First-principles data

Formula	Symmetry	Case	Method	Remark	Result	experimental value
Sn2GeSe3	P3m1, no. 156	-1.6% isotropic strain within the (11-20) plane	SOGGA11	doubtful: differences from other cells or methods may come from unequal k-meshes, smearings or other settings	lowest optical phonon at the zone centre (negative if imaginary) 80.41 cm⁻¹	-
In2Ga3P4Sb	R3m	+0.8% biaxial strain in the (0001) plane	r²SCAN	-	lowest optical phonon at the zone centre (negative if imaginary) 39.86 cm⁻¹	-
In3AlP2Sb2	Cm, no. 8	-	r²SCAN	-	volume 28.6 Å³ per atom	-
TiNbN	P4/nmm, no. 129	-	r2SCAN+rVV10	-	volume 12.7 Å³ per atom	-
SrCaHf2O6	Pmc21	-	PBEsol	-	static permittivity 31.2	-
Sr2CuO3	Immm	+1% uniaxial strain along [001]	r2SCAN+rVV10	-	volume 14.4 Å³ per atom	unstrained Sr2CuO3 (Immm): volume 14.54 Å³/atom (diffraction)
In3AlAs2Sb2	Cmm2, no. 35	[010] axis strained by +1%, remaining dimensions unchanged	HSE06	-	mean distance to the nearest neighbour 2.623 Å; shortest distance from As to its first shell of neighbours 2.523 Å; longest distance from As to its first shell of neighbours 2.688 Å	-
InGaBAlP4	Pm, no. 6	-	r²SCAN	-	density 3.725 g/cm³; mean distance to the nearest neighbour 2.205 Å; lattice constant a 6.561 Å; lattice constant b 3.766 Å; lattice constant c 6.650 Å; β of the conventional cell 110.0 °	-
KNbS3	Amm2, no. 38	-	PBEsol	-	bulk modulus 46 GPa	-
NbCuNi6	Cmmm, no. 65	-3% isotropic strain within the (001) plane	PET-OMAD-S (machine-learned potential)	-	lowest optical phonon at the zone centre (negative if imaginary) 121.9 cm⁻¹	-
ZnTeO4	P2/c, no. 13	+3.6% isotropic strain within the (010) plane	MACE-MPA-0 (machine-learned potential)	without LO-TO splitting	top optical phonon 661 cm⁻¹	-
Rh3NiGa2	P-3m1, no. 164	strained +1.5% in shear between [0001] and [11-20]	PBEsol	without LO-TO splitting	top optical phonon 248 cm⁻¹	-
RuAu3	P-6m2, no. 187	-	PBEsol	-	density 17.76 g/cm³; mean distance to the nearest neighbour 2.799 Å; lattice constant a 2.806 Å; lattice constant c 9.486 Å; mean distance from the Au site to its 12 nearest neighbours 2.852 Å	-
CdZn3Se4	P-4m2, no. 115	ε_biax = +1.5% in the (110) plane, all other strains zero	PBEsol	-	energy relative to the unstrained cell 4.293 meV/atom; mean in-plane stress, positive in tension 1.874 GPa	-
YAlF6	Fm-3m	+3% biaxial strain in the (001) plane, other dimensions held	HISS	-	computed band gap 10.36 eV	-
SrPtGa2Si	I4mm, no. 107	-	r²SCAN	-	resistivity times mean free path, ρλ (along c) 14.43 10⁻¹⁶ Ω m²	-
Cs2KAlCl6	Fm-3m, no. 225	-	HSE06+BSE	-	binding energy of the lowest direct exciton 1.119 eV; refractive index at 589 nm with excitons 1.780	-
Sr2Ge3Al	P-6m2	-	HSE06	doubtful	density of states within about 0.2 eV of the Fermi level 0.401 states/eV per atom	-
Ba4Te3Se	Pm-3m, no. 221	-	PBEsol	-	static permittivity 15.6	-
Pb4O2SBr2	C2/m, no. 12	-	rSCAN	doubtful: it includes the strain energy of another functional's geometry	energy of formation -1.18 eV per atom	-
MgCd2SeTe2	P3m1, no. 156	-	LDA	-	elastic constant C13 31.38 GPa; elastic constant C33 71.51 GPa; elastic constant C44 12.80 GPa; Poisson's ratio (Hill average) 0.353; longitudinal speed of sound in a polycrystal 3.534 km/s; transverse speed of sound in a polycrystal 1.682 km/s	-
CsRbCdZrO4	I-4, no. 82	-	PBEsol	-	elastic Debye temperature 175.6 K	-
Si5C3SnGe	Cm, no. 8	-	HSE06	-	volume 14.0 Å³ per atom	-
CdAlGaSe3Te	P1, no. 1	-	SOGGA	-	computed band gap 1.58 eV	-
Ti2InC MAX phase	-	+1.2% isotropic strain within the (10-10) plane	r²SCAN	-	density of states within about 0.2 eV of the Fermi level 0.297 states/eV per atom; energy relative to the unstrained cell 4.089 meV/atom; mean in-plane stress, positive in tension 3.579 GPa	-
Mg2Ge2As3P	C2, no. 5	-	PBEsol	-	volume 23.9 Å³ per atom	-
LT-TiPtGe	-	-	evGW@r2SCAN	-	computed band gap 1.41 eV	-
SrRh2As2	I4/mmm, no. 139	uniaxial strain ∥ [001]: +1.2%	r²SCAN	without LO-TO splitting	top optical phonon 246 cm⁻¹	-
LuPd2Au	C2/m	-	HSE06	-	computed band gap 0.00 eV	-
SrLuCo4Ge4	Cmmm, no. 65	-	optPBE-vdW	-	volume 16.5 Å³ per atom	-
Cu3VS3Se	R3m, no. 160	uniaxial strain ∥ [11-20]: +1.5%	PBEsol	-	energy relative to the unstrained cell 0.821 meV/atom; uniaxial stress, positive in tension 0.914 GPa	-
LaAg3Zn	Cm, no. 8	-	PBEsol	-	density 8.590 g/cm³; mean distance to the nearest neighbour 2.674 Å; lattice constant a 7.765 Å; lattice constant b 6.473 Å; lattice constant c 4.995 Å; β of the conventional cell 125.6 °	-